DFT results

Q: What does r2SCAN+D3(BJ) give for ZrSeTe in C2/m (+1.6% uniaxial strain along [010])?
A: The cell volume per atom is 28.7 Å3/atom.

Task: estimate the PBEsol result for tetragonal GeMg2 in P4/nmm.
Answer: cell volume per atom 20.2 Å3/atom

Task: estimate the PBEsol result for tetragonal Ga5IrU in P4/mmm.
Answer: cell volume per atom 17.6 Å3/atom
As measured, Ga5IrU (P4/mmm) has a volume of 17.96 Å³/atom (diffraction).

Task: estimate the r2SCAN+SOC result for trigonal BeCaHP in P3m1.
Answer: cell volume per atom 13.6 Å3/atom